Cu₃BaGeO (I4/mmm) was studied in r2SCAN+rVV10, where its calculated band gap equals 0.00 eV.

Within HSE06 hybrid DFT, CuCaSrSF₃ (P4/nmm) is found to have a calculated band gap of 2.82 eV.

Within HSE06 hybrid DFT, BaCa₂As₂O₈ (R-3) is found to have a calculated band gap of 6.02 eV.

Within HSE06 hybrid DFT, Al2SiSe (Pna21) is found to have a calculated band gap of 1.95 eV.

Li3NbSe4 (Pna21) was studied in HSE06 hybrid DFT, where its calculated band gap equals 2.64 eV.

In the lab, GeO2 (P42/mnm) shows a band gap of 4.68 eV (rutile, 10 K, optical absorption). argutite (GeO₂) (start: r²SCAN) was studied in GW (G₀W₀@r2SCAN), where its calculated band gap equals 4.50 eV.

Within PBE0, KC₃ON₄H (C2/c) is found to have a calculated band gap of 4.53 eV.

Within r2SCAN+rVV10, GeTe₃ (P-3m1) is found to have a calculated band gap of 0.00 eV.

Al₂Ag₃C (P6₃/mmc) was studied in r2SCAN meta-GGA, where its calculated band gap equals 0.00 eV.

Ga₅Cd₁₀Cu₄LiS₂₀ (P2) was studied in HSE06 hybrid DFT, where its calculated band gap equals 1.66 eV.

Within HSE06 hybrid DFT, CdHg₅Te₂S₄ (C2) is found to have a calculated band gap of 0.36 eV.

Sn₂MnO₅ (P-1) was studied in HSE06 hybrid DFT, where its calculated band gap equals 1.81 eV.